Simulation summary

In2Ga2PAs3 (#160), under 2 GPa | PET-OMAD-S (machine-learned potential) (remark: without LO-TO splitting) | highest phonon wavenumber at q = 0 (without LO–TO splitting): 327 1/cm
CoRuAu2 (#119), fixed RuRhAu2 cell | DFT-LDA | magnetic moment per atom: 0.74 μB/atom
ordered In0.8Al0.2P (#44) | HISS | computed VBM–CBM gap: 2.17 eV [expt.: In0.8Al0.2P (P63mc): band gap = 1.8 eV (nanostructure, 300 K, broad cathodoluminescence peak assigned to the shell)]
CrTe2 (P63/mmc) | r²SCAN+rVV10 (remark: not the ground state; doubtful) | mass per unit volume: 6.892 g/cm^3 | average distance from each atom to its closest neighbor: 2.620 angstrom | a: 3.474 angstrom | unit-cell edge length c: 14.16 angstrom | ⟨d_NN⟩ (Cr site, 6-fold coordination): 2.620 angstrom